Calculated properties

K2SeCl4I2 (space group I4/mmm) / r²SCAN / calculated minimum vertical band gap 2.082 eV
LiCdInSe3 (space group #8), +3% biaxial strain in (010), no Poisson relaxation / optB88-vdW / calculated minimum vertical band gap 0.872 eV
GeH4 (space group #19) / GW (G0W0@HSE06) / calculated minimum vertical band gap 9.445 eV
MgZn4O5 (space group #71), (001)-plane biaxial strain: -1% / MS0 / calculated minimum vertical band gap 1.746 eV [measured: Zn0.8Mg0.2O (alloy, Fm-3m): smallest direct gap = 4.73 eV (film, abstract says band gap)]
SiF4 (space group #15), (001)-plane biaxial strain: +2% / vdW-DF-C09 / calculated minimum vertical band gap 7.475 eV
Pb3SnSe4 (space group C2/m), at 1 GPa / HSE / calculated minimum vertical band gap 0.404 eV
Li6H2ClF3 (space group #8) / r²SCAN-L / calculated minimum vertical band gap 4.692 eV
GeTe2 (space group #92) / GW (G0W0@HSE06) / calculated minimum vertical band gap 1.890 eV
YOBr (space group R-3m) / rev-vdW-DF2 / calculated minimum vertical band gap 4.064 eV
Cd4MgHgBe2Te8 (space group #44), [001]–[010] shear strain: +1.2% / HSE / calculated minimum vertical band gap 1.688 eV / reciprocal of the direction-averaged inverse hole effective mass 0.274 m_e / energy difference ΔE with respect to the unstrained lattice 0.346 meV/atom / shearing stress 0.296 GPa
Y4Hf3Ti3O18 (space group #8) / GW (G0W0@r²SCAN) / calculated minimum vertical band gap 4.419 eV
In3AlSbP2As (space group #46), (001)-plane biaxial strain: -2% / HSE / calculated minimum vertical band gap 0.708 eV / energy difference ΔE with respect to the unstrained lattice 6.413 meV/atom / half-trace of the in-plane stress tensor (compression negative) -1.974 GPa
Be4Zn2Se5Te (space group #156), (0001)-plane biaxial strain: +0.5% / HSE / calculated minimum vertical band gap 2.877 eV / energy difference ΔE with respect to the unstrained lattice 0.372 meV/atom / half-trace of the in-plane stress tensor (compression negative) 0.749 GPa
La3AgO6 (space group #10), lattice parameters set to La3CuO6 values / GW (G0W0@r²SCAN) / calculated minimum vertical band gap 2.973 eV
LuTaN2O (space group P4mm), at 10 GPa / HSE / calculated minimum vertical band gap 2.266 eV / reciprocal of the direction-averaged inverse hole effective mass 0.455 m_e / Hill-averaged shear modulus G_H 52.31 GPa / VRH Young's modulus 143.6 GPa / single-crystal elastic constant C11 344.1 GPa / single-crystal elastic constant C12 151.0 GPa
Hf2GeSiO8 (space group P2/m), on the lattice of Hf2SnSiO8 / DD-RSH-CAM / calculated minimum vertical band gap 4.326 eV
Ca4H6BrCl (space group C2/m), -1.5% uniaxial strain along [010] / B3PW91 / calculated minimum vertical band gap 3.226 eV
O1-NiO2 (space group #164), initial structure: C2/m / PBE0 / calculated minimum vertical band gap 3.233 eV
Ga3AlBN5 (space group #160) / HSE / calculated minimum vertical band gap 3.848 eV
antiperovskite Li3SeH, (111)-plane biaxial strain: +1% / HSE / calculated minimum vertical band gap 4.976 eV / energy difference ΔE with respect to the unstrained lattice 0.761 meV/atom / half-trace of the in-plane stress tensor (compression negative) 1.102 GPa
In6MoO12 (space group #148) / WC / calculated minimum vertical band gap 2.163 eV
SrIn2O4 (space group #166) / r²SCAN / calculated minimum vertical band gap 1.345 eV [measured: SrIn2O4 (tunnel structure, Pnma): band gap = 3.6 eV]
Na4TeO5 (space group I4), on the lattice of Ag4TeO5 / HISS / calculated minimum vertical band gap 4.512 eV
CaAg2GeS3Se (space group #4) / r²SCAN / calculated minimum vertical band gap 1.557 eV
N (space group P63/mmc), at 1 GPa / rev-vdW-DF2 / calculated minimum vertical band gap 6.498 eV [measured: N2 (Pa-3): optical gap = 8.5 eV (film, 6 K, VUV absorption)]
CdScAlSe2Te2 (space group C2) / TASK / calculated minimum vertical band gap 2.399 eV
Al5As4P (space group I-4) / HSE / calculated minimum vertical band gap 2.608 eV / Hill-averaged shear modulus G_H 45.93 GPa / VRH Young's modulus 115.5 GPa / single-crystal elastic constant C11 131.6 GPa / single-crystal elastic constant C12 48.47 GPa / single-crystal elastic constant C13 58.48 GPa
C12H24N2S2 (space group #2) / evGW0@r²SCAN / calculated minimum vertical band gap 4.978 eV
C34H28N4 (space group #12) / r²SCANh / calculated minimum vertical band gap 1.560 eV
AlB6As7 (space group #146) / GGA-PBEsol / calculated minimum vertical band gap 2.119 eV
ZnIn2SnN4 (space group Pm) / HSE / calculated minimum vertical band gap 0.666 eV / reciprocal of the direction-averaged inverse hole effective mass 0.250 m_e
Be2Cd3SSe4 (space group #44) / HSE / calculated minimum vertical band gap 2.432 eV